Calculated properties

Formula	Symmetry	Case	Method	Remark	Result	experiment
EuPtAlGe2	Imm2	-	r2SCAN	doubtful: it includes the strain energy of another functional's geometry	ΔE_f -0.80 eV per atom	-
rock-salt NZr	-	-	PBE	-	D(E) averaged from about 0.2 eV below to about 0.2 eV above E_F 0.339 states/eV per atom; average v_F 10.04 10⁵ m/s; isotropic shear modulus μ (Hill approximation) 152.1 GPa; modulus of elasticity (Hill average) 379.9 GPa; C11 542.2 GPa; C12 107.4 GPa	shear modulus = 160 GPa, Young's modulus = 340 GPa (sound velocity), C11 = 471 GPa (295 K, neutron scattering), C12 = 88 GPa (295 K, neutron scattering)
Al₂LuO₆Y	No. 155	-	r2SCAN	-	reciprocal of the direction-averaged inverse hole effective mass 0.929 m0	-
Ag₅Ir₅NaY	No. 35	at 12 GPa	PBEsol	-	first-shell Na bond distance (max.) 2.946 angstrom; ΔV/V_0 -7.388 %	-
SbBN2	R3m	-	PET-OMat-S (machine-learned potential)	-	C11 340.3 GPa; C12 153.9 GPa; C13 16.61 GPa; C33 161.6 GPa; C44 -13.68 GPa	-
B27 SiTi	-	at 7.5 GPa	PW91	-	calculated band gap 0.00 eV	SiTi (Pnma) at ambient pressure: band gap = 0 eV (metallic, no gap)
LiPt2	Fd-3m	-	PBEsol	-	atomic volume 16.5 Å³ per atom	volume = 18.29 Å³/atom (diffraction)
O₈SiSnZr₂	No. 119	+2% biaxial strain in (001), no Poisson relaxation	HSE06@PBE	-	calculated band gap 4.96 eV	-
Br₃CsSr	No. 62	-	HSE06	-	calculated lowest direct band-gap energy E_dir 5.952 eV	-
2H-CSi	No. 186	uniaxial [0001] strain of -1.5%	LDA	without LO-TO splitting	top zone-centre optical mode 871 cm^-1	unstrained CSi (3-layer polytype, F-43m): highest zone-centre phonon = 795 cm⁻¹ (Raman)
Pb₅S₅Se₂Sn₂	No. 160	-	PET-OMAD-S (machine-learned potential)	-	ΔE_f -0.52 eV per atom	-
B₄N₃P	No. 166	+3% [11̄00]/[112̄0] shear strain	GLLB-SC	-	calculated lowest direct band-gap energy E_dir 4.620 eV	-
AgCo₃Ni₄	No. 10	-	optB88-vdW	-	D(E) averaged from about 0.2 eV below to about 0.2 eV above E_F 1.335 states/eV per atom; spin polarisation near the Fermi level -75.41 %; largest atomic spin magnetic moment 1.711 Bohr magnetons	-
AsF₅	No. 87	(001) plane strained biaxially by +0.8%	PBE0@PBE	-	calculated band gap 6.87 eV	-
AlB₂N₂P	No. 8	-	PBEsol	-	D(E) averaged from about 0.2 eV below to about 0.2 eV above E_F 0.102 states/eV per atom	-
Te₂W	-	two-dimensional structure	Stillinger-Weber (force field)	-	mean 2D Young's modulus 83.70 N/m	-